1. Hf3Nb2Ga3 (P6_3/mcm): r2SCAN lattice parameter a 7.901 Å, unit-cell parameter c 5.436 Å [observed: a = 7.879, c = 5.447 Å (diffraction)]
2. dangling bond of O3≡Si• type near the Si(110)/SiO2 interface, 4.3 Å into the amorphous SiO2 from interface 2, total charge 0, reaction: Si• + H2 → Si-H + H: r2SCAN (remark: one path at one site in one model; the same calculation in HSE06 missed its lab check) apparent activation energy relative to the separated neutral dangling bond and gas-phase H2 0.53 eV, reaction energy ΔEr with non-interacting reactants and non-interacting products 0.42 eV